DFT results

Task: estimate the MS2 result for delta-AuSn (#194).
Answer: atomic volume 22.3 Å³/atom
Experimentally, it has a volume of 22.35 Å³/atom (diffraction).

Task: estimate the DFT (r2SCAN) result for ScTiCo2 (Cmmm) (remark: doubtful: two programs disagree under PBEsol).
Answer: electronic density of states near the Fermi level (within about 0.4 eV) 0.395 states/eV per atom